DFT results

- TiBr2 (titanium bromide) in P-3m1, No. 164: B3LYP (remark: it relaxed far from the starting structure) cell length a 3.994 angstrom, unit cell dimension c 10.397 angstrom [experiment: a = 3.629, c = 6.492 Å (CdI2 type)]
- Tl3VS4 (thallium vanadium sulfide) in I-43m, No. 217, lattice parameters and atomic positions from r2SCAN+rVV10: HLE17 theoretical band gap 2.0 eV [experiment: band gap = 1.76 eV (cubic, photoconductivity)]
- BiTeCl in P63mc: r2SCAN0 theoretical smallest valence-to-conduction band separation at the same k-point 2.78 eV [experiment: band gap = 0.77 eV (an absorption edge that doping may raise slightly, at 5 K, by infrared transmission, on thin flakes)]
- alpha-NbO2 in I41/a: MACE-MPA-0 (a learned potential that was trained on PBE), at its own relaxed structure and not DFT's atomic volume 12 Å3/atom [experiment: volume = 11.72 Å³/atom (diffraction)]
- orthorhombic GeS2: DFT-LDA theoretical smallest valence-to-conduction band separation at the same k-point 2.26 eV
- monoclinic Cu6Sn5: HSE06+D3 atomic volume 17 Å3/atom [experiment: volume = 17.78 Å³/atom (diffraction)]
- parawollastonite-type CdSiO3: revPBE+D3 theoretical band gap 2.8 eV [experiment: band gap = 5.1 eV (powder, 10 K, synchrotron UV-VUV luminescence excitation edge)]
- tetragonal NdVO4: r2SCANh enthalpy of formation -3.3 eV per atom
- NbFeSb half-Heusler: BEEF-vdW vL 5.62 km/s, transverse acoustic velocity 3.06 km/s, Debye temperature θD 388 K [experiment: Debye temperature = 375 K (polycrystal, calorimetric, C/T vs T² fit below 11 K)]
- B2 O10 Pb4 S1 in P21/c, No. 14, geometry optimized with r2SCAN: G0W0 and the Bethe-Salpeter equation, for the lowest exciton, which may be dark or indirect (remark: estimated for the indirect exciton, with the direct one at 4.64 eV) theoretical optical band gap energy 4.51 eV [experiment: band gap = 4.03 eV (monoclinic)]
- KFeO2 in Pbca: revPBE+D3 cell length a 5.583 angstrom, length of lattice vector b 11.226 angstrom, unit cell dimension c 16.005 angstrom [experiment: a = 5.6, b = 11.26, c = 15.941 Å (320 K, neutron powder diffraction, on the paper's own axes)]
- spinel CdCr2S4 in Fd-3m, No. 227: HSE theoretical smallest valence-to-conduction band separation at the same k-point 2.12 eV